DFT results

Crystal & Symmetry & System & Method & Remark & Result & observed \\
\hline
tetragonal lanthanum carbide & #139 & at 4 GPa & PET-OMat-S (machine-learned potential) & without LO-TO splitting & ω$_{max}$(Γ) 1658 cm-1 & - \\
HfNbC$_2$ & #123 & - & PET-OMAD-S (machine-learned potential) & - & single-crystal elastic constant C44 123.4 GPa; isotropic Poisson ratio (VRH) 0.239; longitudinal sound velocity v$_l$ (polycrystalline) 6.639 km s⁻¹; aggregate shear-wave velocity V$_S$ 3.885 km s⁻¹; Debye temperature from elastic constants 567.1 K & - \\
NaCl-type scandium monoarsenide & - & -1% biaxial strain in the (001) plane & PET-OMAD-S (machine-learned potential) & - & E$_{strained}$ − E$_{unstrained}$ 2.910 meV atom⁻¹; mean in-plane stress σ$_∥$ (positive = tensile) -2.416 GPa & - \\
Li$_2$PdAl & #216 & - & PBEsol & - & atomic volume 13.7 Å^3/atom & volume = 13.72 Å³/atom (diffraction) \\